MgSnN2 in P3m1, trigonal / PBE0 / calculated energy gap: 1.33 eV [lab value: MgSnN2 (alloy, Fm-3m): band gap 2.3 eV]
Mn2SSe in P3m1, trigonal, +1.6% biaxial strain in the (10-10) plane, other dimensions held / DFT (PBEsol) (remark: not the ground state) / calculated energy gap: 0.00 eV
Al2WHfN4 in P3m1, trigonal / DFT (PBEsol) / calculated energy gap: 0.00 eV
Bi2Sb4Se6Te3, sheet / PBE+D3(BJ) / calculated energy gap: 0.77 eV